DFT results

| Crystal | Space group | Case | Functional | Remark | Result | lab value |
|---|---|---|---|---|---|---|
| L21 Ni2TaGa(1 1 0) surface | - | - | DFT (r2SCAN) | - | meta-GGA (r2SCAN) adsorption energy for *H -0.85 eV | - |
| tetragonal ScRh2Sn2 intermetallic | P4/nmm | (1 1 2) surface plane | DFT (r2SCAN) | perhaps lowered by a distortion | surface energy σ 0.71 J/m² | - |
| orthorhombic Sr2Rh2Zn intermetallic | Immm | - | RPA on RPBE's orbitals, for r²SCAN's lowest face | - | γ_RPA 0.88 J/m² | - |
| monoclinic MgCo16Ru47 intermetallic | Cm | - | DFT (r2SCAN) | - | bulk modulus K 279 GPa | - |
| tetragonal Mg2Ag5Sn intermetallic | P4/mmm | - | DFT (r2SCAN) | - | mass density 7.99 g cm⁻³; signed distance to the hull of all other phases (positive above) 17 meV atom⁻¹; atomisation energy per atom 2.74 eV/atom; DOS at EF 0.27 per eV per atom | - |
| orthorhombic calcium titanium oxide Ca3Ti2O7 | Cmc2_1 | substitutional Mg on the Ti site | r²SCAN, against HSE06's band edges | - | energy of the defect's acceptor level (E_VBM = 0) 1.15 eV; depth of the deepest CTL from the closest band edge 1.15 eV | - |
| tetragonal BaMg9Rh2 intermetallic | I4_1/amd | - | DFT (r2SCAN) | - | formation energy per atom -0.25 eV/atom | - |
| zinc-blende CdSe | F-43m | start: r²SCAN | G0W0 from r²SCAN | - | smallest direct energy gap from single-shot GW with r²SCAN orbitals and eigenvalues 1.74 eV; difference between the direct and fundamental band gaps (G0W0 from r2SCAN) 0.00 eV | band gap = 1.67 eV (zincblende) |
| cubic titanium aluminum carbide Ti3AlC | Pm-3m | - | r²SCAN+rVV10 | - | mass density 4.21 g cm⁻³; signed distance to the hull of all other phases (positive above) -8 meV atom⁻¹; atomisation energy per atom 5.91 eV/atom; DOS at EF 0.52 per eV per atom | - |
| hexagonal ScMn6Sn6 intermetallic | P6/mmm | - | DFT (r2SCAN) | - | theoretical band gap 0.00 eV | - |
| tetragonal silver mercury aluminum sulfide AgHg2AlS4 | I-42m | substitutional Fe on the Al site | r²SCAN, against HSE06's band edges | - | energy of the defect's acceptor level (E_VBM = 0) 1.54 eV; depth of the deepest CTL from the closest band edge 0.02 eV | - |
| orthorhombic copper iridium oxide CuIrO4 | Cmmm | - | DFT (r2SCAN) | the crystal is unstable | O2 release energy -0.66 eV per molecule | - |
| Ca12Bi7Ge12SbO48 | R-3 | - | DD-r²SCANH with spin-orbit coupling | - | theoretical band gap 3.96 eV | - |
| hexagonal manganese iron germanide Mn4FeGe3 | P6_322 | - | DFT (r2SCAN) | - | largest local moment 3.46 μB; magnetic polarization J 1.58 T; Fermi-level spin polarization magnitude 9 %; magnetic energy difference ΔE = E_other − EFM (lowest-energy other order) 31 meV per magnetic atom | Mn0.8Fe0.2Ge0.6 (alloy, P63/mcm): saturation moment per atom = 1.469 μB (saturation moment per metal atom) |
| hexagonal niobium monoselenide (NbSe) | P6_3/mmc | (10-12) surface plane | r²SCAN+rVV10 | - | surface energy σ 0.68 J/m² | - |
| α-sodium metaaluminate | - | - | hybrid DFT (HSE06) | - | theoretical minimum vertical gap between the valence and conduction bands 6.95 eV | - |
| rhombohedral Li3NiGa intermetallic | R3m | - | DFT (r2SCAN) | - | bulk modulus K 46 GPa | - |
| tetragonal Ta4WMn intermetallic | P4/mmm | - | DFT (r2SCAN) | - | magnetic moment 0.00 Bohr magnetons per atom | - |
| beta-magnesium arsenide | P-3m1 | - | G0W0 with spin-orbit coupling | - | theoretical band gap 1.94 eV | Mg3As2 (cubic, Ia-3): band gap = 2.6 eV |
| CsC2N5 | C2/c | - | DFT (r2SCAN) | - | shear modulus of elasticity 6 GPa; Young modulus 17 GPa | - |
| tetragonal scandium oxide Sc4O5(0 0 1) surface | I4/m | - | DFT (r2SCAN) | - | vacuum work function 1.73 eV | - |
| rhombohedral Ba2Mg17 intermetallic | R-3m | (11-20) surface plane | r²SCAN+rVV10 | - | surface energy σ 0.80 J/m² | - |
| tetragonal Zn2SiS4 | I-4 | - | DD-RSH-CAM with spin-orbit coupling | - | theoretical DD-RSH-CAM minimum direct gap minus fundamental gap 0.10 eV | - |
| rhombohedral radium strontium oxide RaSrO2 | R-3m | - | DFT (r2SCAN) | - | formation energy per atom -2.70 eV/atom | - |